Calculated properties

## C3H5AuClN in No. 11, at 2 gigapascals
r²SCAN+D3(BJ) results
wavenumber of the lowest-lying optical phonon at the Brillouin zone centre (negative if imaginary): 37.30 1/cm

## La4LuZr3Bi2Sb2 in C2
HSE06 results
theoretical band gap Eg: 0.00 eV

## tetragonal calcium titanate in No. 140, under uniaxial strain of -1.5% in the [110] direction
CAM-B3LYP results
theoretical band gap Eg: 6.90 eV
lab value: unstrained CaTiO3 (Pnma): band gap = 3.4 eV (single crystal)

## AuNi4In in Cmmm
PBEsol results
remark: without LO-TO splitting
maximum zone-center phonon frequency (no LO-TO splitting): 242 1/cm

## Fe6Si in No. 166, spin-paired calculation
LDA results
remark: doubtful: it includes the strain energy of another functional's geometry
E − EFM (reference started ferromagnetic): 200.2 meV per Fe atom

## AlCo in Pnma, on the lattice of TiCo
PBEsol results
average DOS within approximately ±0.2 eV of the Fermi level: 1.018 states/eV per atom

## D022 VPt3 in No. 139, under uniaxial strain of -3% in the [001] direction
PBEsol+DMFT results
max. long-lived d moment (PM state): 0.626 μB
maximum equal-time d-shell moment: 1.961 μB
effective mass enhancement: 1.354

## TiMoP2 in P63/mmc
PBEsol results
average DOS within approximately ±0.2 eV of the Fermi level: 0.477 states/eV per atom
modulus of rigidity (Hill average): 117.5 GPa
VRH Young's modulus: 291.8 GPa
single-crystal elastic constant C11: 268.4 GPa
single-crystal elastic constant C12: 105.9 GPa
single-crystal elastic constant C13: 152.5 GPa